{"compound": "CdZn2P2", "space_group": "P-42m", "method": "PET-OMat-S (machine-learned potential)", "formation energy [eV/atom]": 0.05}
{"compound": "MgSiN₂", "space_group": "P3m1", "method": "r2SCAN", "calculated smallest direct gap [eV]": 1.741, "measured": "MgSiN2 (Pna21): smallest direct gap 6.35 eV (film, optical transmittance)"}
{"compound": "GaTe", "system": "freestanding sheet, constrained to the GaSe lattice", "method": "HSE06@PBE", "calculated smallest direct gap [eV]": 2.893}
{"compound": "wurtzite BAs", "space_group": "P63mc", "system": "-1.2% biaxial strain in the (0001) plane", "method": "r2SCAN", "energy relative to the unstrained cell [meV/atom]": 5.214, "mean in-plane stress, positive in tension [GPa]": -5.080}